{"formula": "La4BiAs2Te", "sg": "P2/m, No. 10", "xc": "DFT-HSE06", "formation energy [eV/atom]": -1.73}
{"formula": "MgVSe2", "sg": "C2/m", "xc": "DFT-PBEsol", "average Se-site bond length (6 nearest neighbors) [Å]": 2.659}
{"formula": "NaSrPbNbO6", "sg": "F-43m, No. 216", "xc": "DD-RSH-CAM", "calculated minimum vertical band gap [eV]": 4.492}
{"formula": "VAu4", "sg": "C2/m, No. 12", "xc": "DFT-HSE06", "remark": "doubtful: it includes the strain energy of another functional's geometry", "formation energy [eV/atom]": -0.17}
{"formula": "Hf4NbN4", "sg": "I4/m, No. 87", "xc": "r2SCAN+SOC", "electronic density of states near the Fermi level (within about 0.2 eV) [states/eV per atom]": 0.301}
{"formula": "Li2ReCl6", "sg": "P-31m, No. 162", "case": "on the lattice of Li2ReBr6", "xc": "r2SCAN+rVV10", "net magnetic moment μ [μ_B/atom]": 0.33}
{"formula": "Ti3Si5C8", "sg": "P3m1, No. 156", "xc": "rev-vdW-DF2", "atomic volume [Å³/atom]": 11.5}
{"formula": "Hf2ZrTiN4", "sg": "Pmmm, No. 47", "xc": "DFT-PBEsol", "remark": "without LO-TO splitting", "highest phonon wavenumber at q = 0 (without LO–TO splitting) [cm-1]": 577}
{"formula": "TbPtC2", "sg": "Amm2, No. 38", "xc": "DFT-PBEsol", "atomic volume [Å³/atom]": 13.6}
{"formula": "TaNb3P8", "sg": "P1, No. 1", "xc": "DFT-r2SCAN", "d_max from Nb to its first coordination shell [Å]": 3.294}
{"formula": "MoPd", "sg": "Pmma", "xc": "DFT-r2SCAN", "d_max from Pd to its first coordination shell [Å]": 2.826}
{"formula": "W", "sg": "Pm-3n", "case": "-1% uniaxial strain along [111]", "xc": "DFT-PBEsol", "atomic volume [Å³/atom]": 15.9, "measured": "unstrained W (Pm-3n): volume = 16.42 Å³/atom (diffraction)"}